First-principles data

crystal; space group; case; method; remark; result; experiment
AsCo3Mn3P2; P-62m; applied [1-100]–[11-20] shear of +4.5%; PW91; -; magnetization M 1.00 μB/atom; -
CdHgSe3Zn; P3m1; -; revPBE; -; theoretical band gap 0.00 eV; -
calcite-type FeBO3; R-3c; -; PBE+U; -; E_form -2.28 eV per atom; -
NaCl-type LaN; -; -; DFT (PBEsol); -; E_form -1.42 eV per atom; formation enthalpy -303.3 kJ/mol (298 K, Barin thermochemical tables)
CuF4In; Cmmm; applied [010]–[100] shear of +5.4%; PBE+U; doubtful; "N(E) within ~0.2 eV of EF 0.203 states/eV per atom; spin polarization near the Fermi level -76.65 %"; -
Ta5VN6; Cm; -; PET-OMAD-S (machine-learned potential); -; bulk elastic modulus 295 GPa; -
CuPt-ordered AlInP2; -; -; GW (G0W0@PBE); -; theoretical band gap 2.08 eV; In0.5Al0.5P (zincblende random alloy, F-43m): smallest direct gap 2.6 eV (film, low-temperature optical absorption)
Ge3PbSi2; C222; biaxial ε∥ = -3%, (010) plane; DFT (PBEsol); -; N(E) within ~0.4 eV of EF 0.090 states/eV per atom; -
Mo2Si6Ti; C222; applied [010]–[001] shear of +3%; DFT (PBE); -; N(E) within ~0.2 eV of EF 0.387 states/eV per atom; -
BaLaO6Ti2; Fm-3m; -; DFT-LDA; -; "cell length a 7.806 Å; crystal density 6.536 g/cm3; average nearest-neighbour interatomic distance 2.113 Å; minimum first-shell distance around La 2.760 Å; d_max from La to its first coordination shell 2.760 Å"; -
TiZr2TaSe8; C2/m; +0.75% biaxial strain in the (100) plane; PBE+D3(BJ); -; theoretical band gap 0.00 eV; -
Hg3Zr; Pm-3m; -; DFT (PBE); -; "N(E) within ~0.2 eV of EF 0.893 states/eV per atom; isotropically averaged Drude plasma energy 4.614 eV; direction-averaged resistivity scaling figure of merit (ρ0λ) 11.25 10⁻¹⁶ Ω m²"; -
Lu2CdS4; Fd-3m; -1.6% biaxial strain in the (001) plane; r2SCAN meta-GGA; -; theoretical band gap 1.53 eV; unstrained Lu2CdS4 (Fd-3m): band gap 2.5 eV (powder, 300 K, optical)
AsB2Sb; R3m; -; DFT (PBE); -; atomic volume 16.5 A^3/atom; -
CuTa; P4/mmm; -; PET-OMAD-S (machine-learned potential); -; atomic volume 14.5 A^3/atom; -
ClMn2P; R-3m; at 1.5 gigapascals; PBE+U; -; theoretical minimum vertical band gap 2.395 eV; -
SbSe3; P4/mmm; -; PBEsol+D3+SOC; -; N(E) within ~0.2 eV of EF 0.554 states/eV per atom; -
S3TeZn4; Cm; -; DFT (PBE); -; bulk elastic modulus 59 GPa; -
C4SiSn3; P-43m; -; DFT (PBE); doubtful: it includes the strain energy of another functional's geometry; E_form 0.56 eV per atom; -
Ag5Bi2Cu; Pm; -; DFT-LDA; -; N(E) within ~0.2 eV of EF 0.328 states/eV per atom; -
ReMoO6; P4mm; -; PET-MAD-S 1.6 (machine-learned potential); -; "arithmetic mean of the Voigt and Reuss shear moduli 85.96 GPa; modulus of elasticity (Hill average) 219.8 GPa; C11 338.9 GPa; C12 207.0 GPa; C13 101.8 GPa; C33 161.6 GPa"; -
Fe3Sn; Pm-3m; -; DFT (PBE); -; "N(E) within ~0.2 eV of EF 0.791 states/eV per atom; ⟨vF⟩ 2.979 10⁵ m/s; spin polarization near the Fermi level -22.12 %; maximum atom-resolved spin moment 2.382 μB"; Fe3Sn (P63/mmc): ordered moment 2.2 μB (for Fe, saturation magnetisation)
Al3BCPt3; Amm2; -; DFT (PBE); -; "crystal density 9.507 g/cm3; average nearest-neighbour interatomic distance 2.214 Å; cell length a 3.099 Å; b 7.059 Å; unit-cell parameter c 11.00 Å; mean distance between the Al site and its first-shell neighbors 2.802 Å"; -
Sc2InGaS6; R3; -; DFT (PBEsol); -; theoretical band gap 0.90 eV; -
Mg2N4SiSn; Aem2; -; DFT (PBEsol); -; energy relative to the I-4 ordering 41.09 meV atom⁻¹; -
willemite-II N4Si3; I-43d; -; SevenNet-0+D3(BJ) (machine-learned potential); -; atomic volume 9.6 A^3/atom; N4Si3 (P63/m): volume 10.42 Å³/atom (diffraction)
N3Sc2Y; P-3m1; -; PW91; -; atomic volume 12.6 A^3/atom; -
CCo3; Pnma; -3.6% [100] uniaxial strain; DFT-LDA; -; magnetization M 0.63 μB/atom; -
BiIW; P-6m2; -; revPBE; -; N(E) within ~0.2 eV of EF 0.960 states/eV per atom; -
ε-InSe; P-6m2; -1% biaxial strain in the (0001) plane; optB88-vdW; -; theoretical minimum vertical band gap 0.388 eV; unstrained InSe (P-6m2): band gap 1.31 eV (4 K, near-band-edge photoluminescence peak)
BaO6SrZr2; Pmm2; biaxial ε∥ = +1.5%, (001) plane; r2SCAN meta-GGA; -; average electron effective mass 0.54 mₑ; -
PtSi; Pnma; on the lattice of TiSi; DFT-LDA; -; N(E) within ~0.4 eV of EF 0.481 states/eV per atom; -